DFT results

crystal, space group, functional, cell volume per atom [A^3/atom], measured
ScIn(BO3)2, R-3, r²SCAN, 10.2, -
gamma-TiCu, -, r²SCAN, 14.1, volume = 14.22 Å³/atom (diffraction)
Bi25VO40, C2, r²SCAN, 16.6, -
Na2SiTeSe2, Cmc2_1, r²SCAN, 31.0, -
TmAu3, I4/mmm, LDA, 18.1, TmAu3 (Pmmn): volume = 18.83 Å³/atom (diffraction)
Na2Nb2MoO6, C222_1, r²SCAN, 11.6, -
Sc9W4O26, C2/m, r2SCAN+U, 11.7, -
B4As4S7, P-1, r2SCAN+rVV10, 20.5, -
Ti6O2N, P-31m, r²SCAN, 12.1, -
K6W2O9, Fm-3m, r²SCAN, 25.2, -
LiMgAlNb6O11, P2_1/m, r²SCAN, 11.6, -
YHf2WRe5, Cmcm, r²SCAN, 17.8, -
Ra3BiI3, Pm-3m, r2SCAN+rVV10, 53.7, -
LaNd2TaO7, Pnma, HSE06, 14.7, -
In2Ga4Al2SbAs7, Pm, r2SCAN+rVV10, 24.6, -
Sc4Ti4N7, R3m, r²SCAN, 11.0, -